First-principles data

According to PBEsol, HfSn3S8 (No. 47) has a computed band gap of 0.00 eV.
According to LDA, In3P2As (No. 119) (ε_biax = +1.6% in the (100) plane) has a computed band gap of 0.00 eV.
According to RPBE, ordered Zr0.5Ti0.5Ge (No. 38) (ε_biax = -2% in the (001) plane) has a computed band gap of 0.00 eV.
According to PBE0, CsIF2 (No. 166) has a computed band gap of 4.70 eV.
At the PBE0@PBE level, ordered Sn0.125Si0.875 (No. 8) (under uniaxial strain of +1.5% in the [100] direction) shows a computed band gap of 1.33 eV.
At the optB88-vdW level, Y3Sc4N7 (No. 160) (remark: doubtful: the gap is so narrow that the bands may be crossed or inverted) shows a computed band gap of 0.02 eV.
According to LDA (VWN), BN (Fmm2) (-3% uniaxial strain along [001], other dimensions held) has a computed band gap of 3.47 eV. As measured, unstrained BN (hexagonal (hBN), P63/mmc) has an optical gap of 5.9 eV (electron energy loss spectroscopy).
According to PBE, Ba2NF (P-3m1) (+1.5% biaxial strain in the (0001) plane) has a computed band gap of 1.51 eV.
At the B3LYP level, CoZnTe2 (No. 115) shows a computed band gap of 2.21 eV.
According to GW (G0W0 from PBEsol), Cs2AlGaS4 (No. 5) (ε_biax = +1.2% in the (001) plane) has a computed band gap of 4.93 eV.
At the PBE+D3(BJ) level, WNb3S8 (P-6m2) shows a computed band gap of 0.00 eV.
At the PBE0@PBE level, MgSnZn2O4 (No. 111) (at 12 GPa) shows a computed band gap of 2.00 eV.
According to PBE, CrB-type VB ((001) biaxial strain, ε∥ = +1.5%, ε⊥ = 0) has a computed band gap of 0.00 eV. As measured, unstrained VB (Cmcm) has a band gap of 0 eV (metallic, no gap).
At the revTPSS level, Pb2TiNbO6 (P4/mmm) shows a computed band gap of 0.00 eV.
At the PBE level, MgGeN2 (No. 14) ((010) biaxial strain, ε∥ = +2%, ε⊥ = 0) shows a computed band gap of 1.88 eV. In the lab, MgGeN2 (Pna21) shows a band gap of 4.28 eV (film, optical transmittance).
According to PBEsol0, Cd5MgS5Se (No. 156) (at 0.5 GPa) has a computed band gap of 2.45 eV.
According to B3LYP, Al3NP2 (P3m1) has a computed band gap of 1.46 eV.
According to r²SCAN+rVV10, SiGa (I-4m2) has a computed band gap of 0.00 eV.
At the PBE level, KFeTe2 (C2/c) shows a computed band gap of 0.23 eV.
At the GW (G0W0 from PBE) level, ordered AlP0.5As0.5 (No. 156) (-3% strain along the [0001] axis, no transverse cell relaxation) shows a computed band gap of 2.30 eV.
According to rVV10, Pb2V2Te5 (P-3m1) has a computed band gap of 0.00 eV.
According to PBE0@PBE, LiAgClBr (No. 123) (ε_biax = +1.2% in the (100) plane) has a computed band gap of 3.36 eV.
At the GFN1-xTB (tight binding) level, ordered MoSe0.25S1.75 (No. 8) ((001) biaxial strain, ε∥ = +2.25%, ε⊥ = 0) (remark: doubtful: it relaxed to a cell whose proportions differ from the given one's by over 8%) shows a computed band gap of 0.76 eV.
According to PBEsol, Li5TaO5 (No. 12) has a computed band gap of 3.67 eV.
At the PBE+D3 level, Ga4Al2P3As3 (No. 115) shows a computed band gap of 1.22 eV.
According to PBE, ordered AuCl0.5Br0.5 (No. 166) has a computed band gap of 0.00 eV.
According to PBEsol, Nb3MoO8 (No. 65) ((100) biaxial strain, ε∥ = -3%, ε⊥ = 0) has a computed band gap of 0.00 eV.
According to HSE06@PBE, Rb2Hf2O5 (No. 123) has a computed band gap of 3.55 eV.
At the LDA level, RuIrGeSi (No. 99) shows a computed band gap of 0.00 eV.
According to HSE06@PBE, IrNbS (Pmn21) (on the lattice of IrSbS) has a computed band gap of 1.02 eV.
At the PBE+D3(BJ) level, BiSbTe4 (P-6m2) shows a computed band gap of 0.00 eV.
At the HSE06 level, TiSiO4 (No. 3) (under uniaxial strain of -3% in the [001] direction) shows a computed band gap of 5.77 eV.